Calculated properties

[WC] Ta2NbN3 (space group Ima2): E_f = -1.6 eV per atom
[revTPSS] Sn4C9Si3 (space group P3m1), under an applied pressure of 8 GPa: density of states N(E) averaged over approximately E_F ± 0.4 eV = 0.177 states/eV per atom
[SevenNet-l3i5 (machine-learned potential)] Au6HgSn (space group R-3m): elastic constant C11 = 112.3 GPa, elastic constant C12 = 102.6 GPa, elastic constant C13 = 93.28 GPa, elastic constant C33 = 121.7 GPa, elastic constant C44 = -1.11 GPa
[DFT (PBE)] HfSiO4 (space group Cmc21) (remark: doubtful: it includes the strain energy of another functional's geometry): E_f = -3.1 eV per atom [expt.: HfSiO4 (I41/amd): formation enthalpy -2050 kJ/mol (powder, 298 K, drop solution calorimetry)]
[SevenNet-0 (machine-learned potential)] Ba2TiRuO6 (space group Fm-3m): volume = 13 Å3/atom
[r2SCAN+rVV10] SnMgSe2 (space group P-6m2): calculated band-gap energy = 0.0 eV
[DFT (PBE)] YAgO2 (space group P-6m2), initial symmetry P3m1: total-energy difference E − E_P-6m2 = 0.18 meV atom⁻¹
[r2SCAN meta-GGA] Al3PAsSb (space group Cm) (remark: doubtful: it includes the strain energy of another functional's geometry): E_f = -0.5 eV per atom
[DFT (PBEsol)] Cd2GeZnS4 (space group Amm2), under an applied pressure of 6 GPa: density of states N(E) averaged over approximately E_F ± 0.2 eV = 0.120 states/eV per atom
[r2SCAN+rVV10] AlBAsSb (space group R3m): density of states N(E) averaged over approximately E_F ± 0.2 eV = 0.285 states/eV per atom
[SevenNet-l3i5 (machine-learned potential)] zinc-blende copper(I) fluoride: total-energy difference E − E_I4/mmm = 138.2 meV atom⁻¹
[DFT (PBE)] YScN2 (space group C2/m): volume = 13 Å3/atom
[PBE+D3(BJ)] monoclinic indium monoselenide: Hill shear modulus = 18.68 GPa, polycrystalline Young's modulus (Hill) = 47.25 GPa, total-energy difference E − E_P63/mmc = -0.61 meV atom⁻¹, ν (Hill average) = 0.265
[DFT (PBE)] Cu2AlGaS4 (space group I-4), (001) in-plane biaxial strain of -2%: electron band mass = 0.18 m_e
[GFN1-xTB (tight binding)] MnP-type NiSi (space group Pnma), +2.4% uniaxial strain along [001] (remark: doubtful: it relaxed to a cell whose proportions differ from the given one's by over 8%): volume = 14 Å3/atom [expt.: unstrained NiSi (Pnma): volume 12.09 Å³/atom (diffraction)]
[HSE06+D3(BJ)] rubidium silver bismuth chloride (space group P4/mmm): calculated band-gap energy = 0.6 eV
[r2SCAN meta-GGA] ScAlIn2O6 (space group R3), (10-10) in-plane biaxial strain of +2.4%: electron band mass = 0.34 m_e
[DFT (PBE)] CdBe3S2Se2 (space group P3m1): mass density = 4.041 g/cm^3, average nearest-neighbor distance ⟨d_NN⟩ = 2.197 Å, a-axis length = 3.714 Å, c-axis length = 12.44 Å, ⟨d⟩ from the Be site to its 4 NNs = 2.231 Å
[PET-MAD-S 1.6 (machine-learned potential)] Sr4HgCdGe2 (space group R-3m): compression modulus = 34 GPa
[DFT (PBE)] BaSrNb2O6 (space group P4/mmm): mass density = 6.145 g/cm^3, average nearest-neighbor distance ⟨d_NN⟩ = 2.212 Å, a-axis length = 5.791 Å, c-axis length = 4.083 Å, ⟨d⟩ from the Nb site to its 6 NNs = 2.046 Å
[GW (G0W0 from LDA)] InAlSb2 (space group P3m1): calculated lowest direct bandgap = 0.858 eV
[rev-vdW-DF2] SnMoS4 (space group P3m1), at 8 GPa: volume = 18 Å3/atom
[r2SCAN meta-GGA] In2PAs (space group P-4m2): lowest zone-center optical phonon frequency (negative if imaginary) = 60.98 1/cm
[DFT (PBEsol)] CoNi7Si3Ge (space group Pm), +2.4% axial strain along [001] at fixed cross-section: average nearest-neighbor distance ⟨d_NN⟩ = 2.321 Å, minimum distance from Co to its nearest neighbors = 2.303 Å, distance from Co to its farthest first-shell neighbor = 2.693 Å
[DFT (PBE)] CFTSe (space group Fmm2), (100) in-plane biaxial strain of -1.6%: volume = 23 Å3/atom
[GFN1-xTB (tight binding)] hexagonal-diamond Ge (space group P63/mmc), +0.8% uniaxial strain along [11-20]: strain energy = 0.326 meV atom⁻¹, uniaxial stress (tension positive) = 0.632 GPa
[SCAN] Sr2ZrRuO6 (space group I4/m), (001) in-plane biaxial strain of +2%: magnetization M = 0.0 μB per atom
[MACE-MPA-0 (machine-learned potential)] calcite-type scandium borate (remark: without LO-TO splitting): highest Γ-point phonon frequency = 1178 1/cm
[LAK] MgZn2S3 (space group Imm2): directionally averaged hole effective mass (harmonic mean) = 0.542 m_e
[DFT (PBEsol)] TiSi (space group Cmmm): density of states N(E) averaged over approximately E_F ± 0.2 eV = 0.537 states/eV per atom
[PBE+D3(BJ)] γ-gallium selenide, (0001) in-plane biaxial strain of +2% (remark: without LO-TO splitting): highest Γ-point phonon frequency = 301 1/cm [expt.: unstrained GaSe (γ, R3m): highest zone-centre phonon 307.4 cm⁻¹ (single crystal, 298 K, A1 mode, Raman scattering)]
[optB86b-vdW] WTaSe3Te (space group P3m1), -2.4% [11-20] uniaxial strain: volume = 22 Å3/atom